First-principles data

Crystal & Symmetry & Case & Functional & Remark & Result & expt. \\
\hline
chalcopyrite LiGaTe2 & I-42d & - & DFT-PBEsol & - & calculated density 4.673 g/cm^3; average nearest-neighbor distance 2.652 Å; lattice parameter along the a axis 6.334 Å; length of lattice vector c 11.76 Å; average distance between Li and its 4 nearest neighbours 2.736 Å & a = 6.338, c = 11.701 Å (chalcopyrite, 300 K, powder XRD) \\
GeTiO3 & - & free-standing 2D crystal & SCAN & - & electron affinity (EA) 4.04 eV & - \\
Nb5C2N3 & Cm, monoclinic & - & DFT-PBE & - & lattice parameter along the a axis 7.742 Å; b-axis lattice constant 2.999 Å; length of lattice vector c 10.05 Å & - \\
ZrTa5C6 & C2/m, monoclinic & (100) surface, 4.8 Å thick film & DFT-PBE & - & work function φ 4.17 eV & - \\
MoSi2-type Zr2Pd & I4/mmm & (100) surface, 8.3 Å film & DFT (LDA) & - & calculated band gap 0.00 eV & - \\
ordered GaTe0.5Se0.5 & P-3m1, trigonal & free-standing 2D crystal, N = 2 layers & r2SCAN+D3(BJ) & - & electron affinity (EA) 3.77 eV & - \\
Cd4S3Se & P3m1 & - & DFT-PBEsol & - & lattice parameter along the a axis 4.172 Å; length of lattice vector c 13.61 Å & - \\
Heusler FeCo2In & Fm-3m, cubic & (110) surface, 6.2 Å thick film & DFT-PBEsol & - & work function φ 4.67 eV & - \\
ordered W0.5Mo0.5Se2 & Pmma, orthorhombic & free-standing 2D crystal, N = 2 layers & DFT (LDA) & - & ionization potential (IP) 5.26 eV & - \\
δ′-Ti2N & I41/amd & (001) surface, 11.1 Å film & DFT-PBE & - & surface energy 1.90 J/m² & - \\
TaSnTe4 & P2/m, monoclinic & free-standing 2D crystal, N = 2 layers & PBE+D3(BJ) & - & work function φ 4.93 eV & - \\
RhPt & R-3m, rhombohedral & (11-20) surface, 5.4 Å thick film & DFT-PBEsol & - & mean density of states in a window of roughly ±0.2 eV centred on EF 2.002 states/eV per atom & - \\
4H-SnS2 & - & free-standing 2D crystal, N = 3 layers & PBEsol+D3(BJ) & doubtful & electron affinity (EA) 5.33 eV & SnS2 (P-3m1): electron affinity 4.16 eV (single crystal, 300 K, slight surface contamination, possible band bending, XPS and IPES) \\
ThMnSe3 & Cmcm, orthorhombic & P on the Se site (5-fold site), with 5.56% phosphorus & DFT-HSE06 & not the ground state & net spin magnetization integrated over the cell 29 μ_B; max. atomic spin moment ms 4.306 μ_B & - \\
InGaSe3 & R3m & - & r2SCAN+rVV10 & - & formation energy per atom -0.67 eV/atom & - \\
As2O3 & Fdd2, orthorhombic & free-standing 2D crystal, N = 3 layers & r2SCAN+D3(BJ) & - & electron affinity (EA) 2.17 eV & - \\